LAK run on cubic BaZrO3 (remark: without LO-TO splitting) finished: highest phonon wavenumber at q = 0 (without LO–TO splitting) = 479 cm-1; vs expt.: highest zone-centre phonon = 516 cm⁻¹ (cubic perovskite, single crystal, infrared reflectivity with Kramers-Kronig analysis)
PBE0 run on La2Hf2O7 pyrochlore (remark: without LO-TO splitting) finished: highest phonon wavenumber at q = 0 (without LO–TO splitting) = 762 cm-1; vs expt.: highest zone-centre phonon = 755 cm⁻¹ (pyrochlore, powder, highest Raman-active mode, F2g, Raman spectroscopy)
PET-OMat, harmonic, on a structure that the potential relaxed and DFT didn't run on delafossite CuFeO2 [R-3m] (remark: without LO-TO splitting) finished: highest phonon wavenumber at q = 0 (without LO–TO splitting) = 648 cm-1; vs expt.: highest zone-centre phonon = 692.3 cm⁻¹ (rhombohedral delafossite, single crystal, Raman spectroscopy)
PET-MAD, harmonic, on a structure that the potential relaxed and DFT didn't run on monoclinic GaTe [C2/m] (remark: without LO-TO splitting) finished: highest phonon wavenumber at q = 0 (without LO–TO splitting) = 290 cm-1; vs expt.: highest zone-centre phonon = 284 cm⁻¹ (Raman scattering)
MS2 run on CoSb3 [Im-3] (remark: without LO-TO splitting) finished: highest phonon wavenumber at q = 0 (without LO–TO splitting) = 283 cm-1; vs expt.: highest zone-centre phonon = 275 cm⁻¹ (skutterudite, highest infrared-active F_u mode, far-infrared spectroscopy)
revPBE run on K2CrO4 [Pnma] (remark: it relaxed far from the starting structure; without LO-TO splitting) finished: highest phonon wavenumber at q = 0 (without LO–TO splitting) = 917 cm-1
r2SCAN+U run on Sc3CrO6 [R-3] (remark: without LO-TO splitting) finished: highest phonon wavenumber at q = 0 (without LO–TO splitting) = 698 cm-1
LDA run on α-KHF2 [I4/mcm] (remark: without LO-TO splitting) finished: highest phonon wavenumber at q = 0 (without LO–TO splitting) = 1699 cm-1; vs expt.: highest zone-centre phonon = 1450 cm⁻¹ (infrared absorption between 90 and 293 K)